DFT results

## S in #154
rVV10 results
remark: doubtful: it relaxed to a cell whose proportions differ from the given one's by over 8%; without LO-TO splitting
ω_max(Γ): 472 cm-1
expt.: S (Fddd): highest zone-centre phonon 476.8 cm⁻¹ (vibrational spectroscopy below 20 K)